PBE run on Fe2Ge2La (#139), using the LaFe2Si2 cell parameters finished: c-axis resistivity scaling figure of merit (ρ0λ) = 8.590 10⁻¹⁶ Ω m²
MACE-MPA-0 (machine-learned potential) run on B82 InNi2, 16 GPa finished: mean atomic volume = 12.8 Å^3/atom [experiment: InNi2 (P63/mmc) at ambient pressure: volume = 13.56 Å³/atom (diffraction)]
PBE+D3(BJ) run on AlInSe3 (#194) finished: mean atomic volume = 24.3 Å^3/atom
r2SCAN+rVV10 run on CuFeHf2O6 (R3) (remark: doubtful: it includes the strain energy of another functional's geometry) finished: E_f = -2.62 eV/atom
r²SCAN run on Pb3S5Sn2 (#12) finished: unit cell dimension a = 13.22 Å, b-axis length = 5.911 Å, c-axis length = 9.350 Å, ρ = 6.548 g cm⁻³, average nearest-neighbor distance = 2.905 Å, β angle of the conventional unit cell = 135.0 degrees
r²SCAN run on Cu4Pt (#166), +1% isotropic strain within the (0001) plane finished: mean atomic volume = 12.7 Å^3/atom
TPSS run on CoFe3 (#65), under uniaxial strain of +1.5% in the [001] direction finished: net spin moment = 2.19 μ_B/atom [experiment: unstrained CoFe3 (phase not stated): saturation moment per atom = 2.5 μB (approximate peak value of Fe-Co alloys near this composition)]
PBEsol run on NaNbO3 (#38), under uniaxial strain of -3% in the [010] direction finished: electron effective mass m* = 0.48 m0
HSE06@PBE run on rock-salt GaN, +1.6% [111] uniaxial strain, lateral dimensions fixed finished: calculated band gap Eg = 1.26 eV [experiment: unstrained GaN (P63mc): band gap = 3.44 eV (direct)]
PBEsol run on WSnS2Se2 (P3m1) finished: mean density of states in a window of roughly ±0.2 eV centred on EF = 0.286 states/eV per atom
SevenNet-0 (machine-learned potential) run on Ag2AuCl3 (#63) (remark: doubtful: it relaxed to a cell whose proportions differ from the given one's by over 8%; without LO-TO splitting) finished: top zone-centre optical mode = 218 cm^-1
PBEsol run on ordered Sn0.5Ge0.25Si0.25O2 (#65), under uniaxial strain of -1.2% in the [001] direction finished: minimum optical phonon frequency ω_min at the Γ point (imaginary modes negative) = 121.1 cm^-1, average ε∞ = 4.312, directionally averaged long-wavelength refractive index = 2.076
LDA run on IrPt2 (Immm), +2% biaxial strain in the (001) plane (remark: doubtful: the average over energy may be far from the value at the Fermi level itself, and can even change the other way) finished: mean density of states in a window of roughly ±0.2 eV centred on EF = 1.746 states/eV per atom
rev-vdW-DF2 run on H2OSn2 (#12) finished: minimum optical phonon frequency ω_min at the Γ point (imaginary modes negative) = 37.20 cm^-1
PBEsol run on MoTiV2O8 (Cm) finished: ρ = 4.406 g cm⁻³, average nearest-neighbor distance = 1.845 Å, unit cell dimension a = 12.20 Å, b-axis length = 3.779 Å, c-axis length = 6.405 Å, β angle of the conventional unit cell = 107.4 degrees
PBEsol run on O8Si3Ti (#10) finished: calculated band gap Eg = 1.16 eV